Calculated properties

With vdW-DF-cx, we obtain for a (010) slab of Mg2Be4P3N [Cm] (5.3 Å film) a CBM depth below vacuum of 4.1 eV.

With DFT-PBEsol, we obtain for BeZnCdTe3 [Cc] an E_f of -0.4 eV/atom.

With DFT-PBE, we obtain for a neutral missing Pd atom in ThCr2Si2-type BaPd2As2 (25-atom cell) a density of states within about 0.4 eV of the Fermi energy of 0.519 states/eV per atom.

Experiment gives Pd (Fm-3m) a vacancy formation energy of 1.85 eV (by positron annihilation). With DFT-PBE, we obtain for the neutral vacancy in Pd [Fm-3m] (27-atom cell, from the pure elements) (remark: doubtful: it includes the strain energy of another functional's geometry) a ΔE_f of 1.0 eV.

With DFT-PBEsol, we obtain for Hf substituting for Sc in Sc [Fm-3m] (1 in 27) a substitution energy E_sub of 0.1 eV.

Measurements on Si0.5Ge0.5 (alloy, amorphous) find an optical gap of 1.43 eV (film, hydrogenated a-Si,Ge:H, about 50 at.% Ge, magnetron sputtered, Tauc plot). With DFT-PBEsol, we obtain for Sb substituting for Ge (next to 3 Ge and 1 Si) in SiGe [Cm] (1 in 18) a computed widest DOS gap near the Fermi level E_F of 0.399 eV and a computed HOMO-LUMO energy gap ΔE_HL of 0.000 eV.

With DFT-PBE, we obtain for W-site Sn in NbWCN [P3m1] (1 in 9) an a-axis lattice constant of 2.985 Å, a c of 5.579 Å, a mean distance between the dopant and its 6 nearest neighbours of 2.305 Å and a change in average atomic volume of 1.641 %.

Calculations on a neutral missing Li atom in NaLi3H4 [Pm-3m] (32-atom cell) with DFT-r2SCAN yield an average outward relaxation of the first-neighbor shell around the defect of 0.234 Å and a displacement d_max of the most displaced host atom of 0.263 Å.

Calculations on Al3In [Pm-3m] with DFT-PBE yield a ρ of 4.228 g cm⁻³, an average nearest-neighbor distance of 3.007 Å, an a-axis lattice constant of 4.252 Å, a mean nearest-neighbour (NN) distance of aluminum for a coordination number of 12 of 3.007 Å and a mean nearest-neighbour (NN) distance of indium for a coordination number of 12 of 3.007 Å.

With DFT-PBEsol, we obtain for HfSnO4 [Pmma] a mean atomic volume of 20 A^3/atom.

Experimentally, TiO2 (anatase, I41/amd) has a hole mass of 0.8 m_e. Calculations on TiO2 [P6222] with vdW-DF-cx (remark: doubtful) yield a reciprocal of the direction-averaged inverse hole effective mass of 1.666 m_e.

Calculations on the (10-10) surface of La3ScIn2 [P-3m1] (19.2 Å film) with DFT-PBE yield a computed band gap of 0.0 eV.